Calculated properties

| formula | symmetry | system | functional | remark | result | measured |
|---|---|---|---|---|---|---|
| ordered Sn<sub>0.5</sub>Si<sub>0.5</sub>O<sub>2</sub> | I4<sub>1</sub>/amd | - | PBE | - | volume 11 Å^3/atom | - |
| ScCdInO<sub>4</sub> | R3m | neutral Cd monovacancy (V<sub>Cd</sub>), 49-atom simulation cell, with respect to the elemental phases | r²SCAN | - | E<sub>f</sub> 6.0 eV | - |
| MoN | P6<sub>3</sub>/mmc | (11-20)-oriented surface, 7.0 Å thin film | LDA | - | average nearest-neighbor distance 2.074 Å; height difference between the highest and lowest nuclei in the film 5.500 Å; min. internuclear distance 2.018 Å | - |
| Ga2TeSe | P3m1 | - | HSE06@PBE | - | calculated band gap 0.9 eV | GaTe0.5Se0.5 (alloy, monoclinic, C2/m): band gap 1.8 eV (nanostructure, photoluminescence) |
| HfTi<sub>2</sub>N<sub>3</sub> | P-3m1 | O at the N position (O<sub>N</sub>) (next to 3 Hf and 3 Ti), substitution level 1/12 | PBE | - | lattice parameter a 3.097 Å; length of lattice vector c 7.494 Å; avg. dopant–NN distance (6 neighbors) 2.271 Å; change in average atomic volume 0.289 % | - |
| BiSb<sub>3</sub>Se<sub>3</sub>Te<sub>3</sub> | Cm | - | r²SCAN | doubtful: it includes the strain energy of another functional's geometry | formation energy -0.2 eV per atom | - |
| lautite (CuAsS) | - | neutral Cu-on-S antisite (Cu<sub>S</sub>), 24-atom simulation cell, with respect to the elemental phases | revTPSS | doubtful: it includes the strain energy of another functional's geometry | E<sub>f</sub> 2.7 eV | - |
| alpha-Ga<sub>2</sub>O<sub>3</sub> | R-3c | (0001)-oriented surface, 4.5 Å thin film | PBEsol | - | E<sub>vac</sub> − E<sub>CBM</sub> 3.7 eV | Ga2O3 (β): electron affinity 4 eV (bulk) |
| WMoS2Se2 | - | sheet | r2SCAN+rVV10 | - | calculated largest spacing between adjacent energy levels near the Fermi level 1.661 eV; calculated ε(lowest unoccupied) − ε(highest occupied) 1.661 eV | - |
| ordered Zr<sub>0.5</sub>Ti<sub>0.5</sub>O<sub>2</sub> | - | (001) surface slab, ~8 Å slab cut parallel to {001} of the tetragonal parent structure, with S occupying the outermost O sites | HSE06 | - | ionization potential 7.5 eV | - |
| W3Mo2 | C2/m | - | PBE | - | mean density of states in a window of roughly ±0.2 eV centred on E<sub>F</sub> 0.523 states/eV per atom | - |
| Hf6Ni16Ge7 | Fm-3m | In substituting for Ge (site 2 of 2), 1 in 7 | PBEsol | - | mean density of states in a window of roughly ±0.4 eV centred on E<sub>F</sub> 0.619 states/eV per atom | - |
| TiO2 | - | (101) film, about 10 Å thick, with Se for the outermost O | PBE | - | E<sub>vac</sub> − E<sub>CBM</sub> 5.4 eV | - |
| Mg2Cd2SeTe3 | Cm | - | PBEsol | - | isotropic shear modulus μ (Hill approximation) 12.55 GPa; E<sub>Hill</sub> 34.13 GPa; ν<sub>H</sub> 0.359 | - |
| Al<sub>3</sub>SbP<sub>2</sub> | Cc | neutral P monovacancy (V<sub>P</sub>) (site 2 of 2), 36-atom supercell | HSEsol | - | calculated largest spacing between adjacent energy levels near the Fermi level 0.648 eV; calculated ε(lowest unoccupied) − ε(highest occupied) 0.000 eV | - |
| ScSbSe2Te | R3m | - | PBE+D3(BJ) | without LO-TO splitting | highest-frequency Γ mode without LO–TO splitting 255 cm⁻¹ | - |
| HfRu<sub>2</sub>IrO<sub>8</sub> | P2/m | N at the O position (N<sub>O</sub>) (next to 2 Ir and 1 Ru), x_N = 6.25% | PBE | - | mean density of states in a window of roughly ±0.4 eV centred on E<sub>F</sub> 0.561 states/eV per atom | - |
| Pd4Te3S5 | R3 | - | PET-OMat-S (machine-learned potential) | - | volume 20 Å^3/atom | - |
| zinc-blende GaP | F-43m | (110)-oriented surface, 9.6 Å thin film | PBE+D4 | - | surface energy γ 1.1 J m⁻² | surface energy 1.9 J/m² (zinc-blende, (110) face) |
| LiScS<sub>2</sub> | R-3m | (11-20)-oriented surface, 3.7 Å thin film | PBE | - | E<sub>vac</sub> − E<sub>CBM</sub> 3.4 eV | - |
| Hf2ZrSe3Te3 | Cm | As substituting for Te (next to 3 Hf), 16.7% As | PBE+D3(BJ) | - | lattice parameter a 14.23 Å; b lattice parameter 3.773 Å; length of lattice vector c 9.040 Å; avg. dopant–NN distance (3 neighbors) 2.650 Å; change in average atomic volume -3.388 % | - |
| ScAlBr<sub>2</sub>Cl<sub>4</sub> | P-1 | - | PW91 | - | hole eff. mass (directional harmonic avg.) 1.104 m_0 | - |
| PdTe<sub>2</sub> | P-3m1 | (10-10)-oriented surface, 14.2 Å thin film | rev-vdW-DF2 | doubtful: it includes the strain energy of another functional's geometry | surface energy γ 0.7 J m⁻² | - |
| chalcopyrite CdGeAs2 | I-42d | (110) surface, 8.6 Å film | r²SCAN | - | average nearest-neighbor distance 2.462 Å; height difference between the highest and lowest nuclei in the film 7.338 Å; min. internuclear distance 2.329 Å | - |
| SnCuO<sub>2</sub> | P4mm | 2D sheet, 2 ML | PBE+D3(BJ) | - | average nearest-neighbor distance 2.025 Å; distance between the outermost atomic planes 5.914 Å; average layer spacing d<sub>avg</sub> 4.352 Å | - |
| Janus SnSSe | P3m1 | sheet, 3 layers | PBEsol+D3(BJ) | doubtful | E<sub>vac</sub> − E<sub>CBM</sub> 5.0 eV | - |
| ordered In<sub>0.6</sub>Al<sub>0.4</sub>P<sub>0.4</sub>As<sub>0.6</sub> | Cm | Pb at the In position (Pb<sub>In</sub>) (next to 1 As and 3 P), substitution level 1/9 | PBE | - | lattice parameter a 7.256 Å; b lattice parameter 4.189 Å; length of lattice vector c 17.40 Å; avg. dopant–NN distance (4 neighbors) 2.733 Å; change in average atomic volume 1.756 % | - |
| rock-salt AgCl | Fm-3m | I at the Cl position (I<sub>Cl</sub>), substitution level 1/16 | PBE | - | lattice parameter a 5.644 Å; avg. dopant–NN distance (6 neighbors) 2.929 Å; change in average atomic volume 2.094 % | - |
| ordered Ge<sub>0.5</sub>Si<sub>0.5</sub>O<sub>2</sub> | P2<sub>1</sub>/c | neutral O monovacancy (V<sub>O</sub>) (next to 2 Ge and 1 Si), 36-atom supercell | PBEsol | - | calculated largest spacing between adjacent energy levels near the Fermi level 2.765 eV; calculated ε(lowest unoccupied) − ε(highest occupied) 2.765 eV | - |
| FeNiB<sub>2</sub> | P2<sub>1</sub>/m | (010)-oriented surface, 9.0 Å thin film | PW91 | doubtful: it includes the strain energy of another functional's geometry | surface energy γ 2.8 J m⁻² | - |
| Zr<sub>2</sub>CN | P4/mmm | neutral Zr monovacancy (V<sub>Zr</sub>) (next to 2 C and 4 N), 32-atom supercell | PBEsol | - | mean density of states in a window of roughly ±0.4 eV centred on E<sub>F</sub> 0.205 states/eV per atom | - |
| ordered Ge<sub>0.5</sub>Si<sub>2.5</sub>N<sub>4</sub> | I-4 | Al at the Si position (Al<sub>Si</sub>) (site 2 of 2), substitution level 1/20 | PBE | - | net spin magnetic moment per cell 1 μB; highest spin moment of any atom 0.049 μB | - |